PBEsol predicts that Cu4CaP2 in #166 (remark: without LO-TO splitting) has an ω_max(Γ) of 290 1/cm. GFN1-xTB (tight binding) gives Ti6O in #162 (remark: without LO-TO splitting) an ω_max(Γ) of 315 1/cm. r2SCAN+D3(BJ) predicts that AlGa4YN6 in #156 (remark: without LO-TO splitting) has an ω_max(Γ) of 789 1/cm. HSE06 predicts that Mo3Ta4 in #191 (constrained to the Ta4Cr3 lattice) (remark: without LO-TO splitting) has an ω_max(Γ) of 423 1/cm. PET-MAD-S 1.6 (machine-learned potential) predicts that CaP4 in P21/c (remark: without LO-TO splitting) has an ω_max(Γ) of 473 1/cm. PBEsol predicts that AlIn5P4Sb2 in #156 (uniaxially strained by -0.75% along [1-100]) (remark: without LO-TO splitting) has an ω_max(Γ) of 405 1/cm. vdW-DF3-opt1 predicts that rhombohedral S in #148 (at a pressure of 1 GPa) (remark: without LO-TO splitting) has an ω_max(Γ) of 432 1/cm. Experimentally, S (R-3) at ambient pressure has a highest zone-centre phonon of 471 cm⁻¹ (183 K, Raman). SevenNet-l3i5+D3(BJ) (machine-learned potential) predicts that HgCd6Se3Te4 in #160 (remark: without LO-TO splitting) has an ω_max(Γ) of 178 1/cm. r²SCAN predicts that Cu2SrO2 in #141 ((001) in-plane biaxial strain of +1%) (remark: without LO-TO splitting) has an ω_max(Γ) of 613 1/cm. PBEsol predicts that NiRu2W in #123 (+2% axial strain along [001] at fixed cross-section) (remark: without LO-TO splitting) has an ω_max(Γ) of 223 1/cm. PET-OMat-S (machine-learned potential) gives Nb3Rh in Pm-3n (+1% uniaxial strain along [110], other dimensions held) (remark: without LO-TO splitting) an ω_max(Γ) of 293 1/cm. optPBE-vdW predicts that AgLuMg2 in #216 (remark: without LO-TO splitting) has an ω_max(Γ) of 241 1/cm. r²SCAN predicts that Al5In2As6Sb in #160 ((0001) in-plane biaxial strain of -1.5%) (remark: without LO-TO splitting) has an ω_max(Γ) of 378 1/cm. PET-OMat-S (machine-learned potential) predicts that V3Mo3Au2 in R32 (on the lattice of V3Mo3Ni2) (remark: without LO-TO splitting) has an ω_max(Γ) of 337 1/cm. HSE06+D3(BJ) gives Al2Se2S in #8 (remark: without LO-TO splitting) an ω_max(Γ) of 476 1/cm. r2SCAN+D3(BJ) predicts that InAl3P3As in Pmm2 (+1.5% biaxial strain in the (001) plane) (remark: without LO-TO splitting) has an ω_max(Γ) of 442 1/cm. PBEsol predicts that ZnHg3S4 in #121 (remark: without LO-TO splitting) has an ω_max(Γ) of 296 1/cm. HSE06 predicts that PtSnO4 in #109 (remark: without LO-TO splitting) has an ω_max(Γ) of 804 1/cm. SevenNet-0 (machine-learned potential) gives AlIn3Se6 in #146 (biaxially strained by +1.5% in the (0001) plane, cell otherwise fixed) (remark: without LO-TO splitting) an ω_max(Γ) of 222 1/cm. PBE0 gives Zn2HgMgTe4 in #156 ((0001) in-plane biaxial strain of -3%) (remark: without LO-TO splitting) an ω_max(Γ) of 288 1/cm. PET-MAD-S 1.6 (machine-learned potential) gives Cu3PtRh2 in #38 (sheared by +6.75% between the [100] and [010] axes) (remark: without LO-TO splitting) an ω_max(Γ) of 253 1/cm. PBEsol gives CdInGaTe2S2 in P1 (on the lattice of ZnInGaTe2S2) (remark: without LO-TO splitting) an ω_max(Γ) of 335 1/cm. PET-OMat-S (machine-learned potential) gives AgPd5Te in #123 (remark: without LO-TO splitting) an ω_max(Γ) of 194 1/cm. r²SCAN predicts that T′-CuLa2O4 in #139 ((100) in-plane biaxial strain of -0.75%) (remark: without LO-TO splitting) has an ω_max(Γ) of 496 1/cm. When unstrained CuLa2O4 (Cmce) is measured, the highest zone-centre phonon is 684 cm⁻¹ (10 K, infrared reflectance with Kramers-Kronig analysis).